Compound	Space group	Case	Method	Remark	Highest phonon wavenumber at q = 0 (without LO–TO splitting) [cm^-1]	observed
Ba2PbHfO6	Fm-3m	-	PBEsol	without LO-TO splitting	761	-
InGaAs2	P3m1	-1.6% (0001) biaxial strain	r²SCAN	without LO-TO splitting	264	-
Sc2MnO3S	P-6m2	-	PET-OMat-S (machine-learned potential)	doubtful: it relaxed to a cell whose proportions differ from the given one's by over 8%; without LO-TO splitting	508	-
orthorhombic perovskite KNbO3	-	-	PBEsol	without LO-TO splitting	574	highest zone-centre phonon 600 cm⁻¹ (orthorhombic perovskite, ceramic, 300 K, Raman)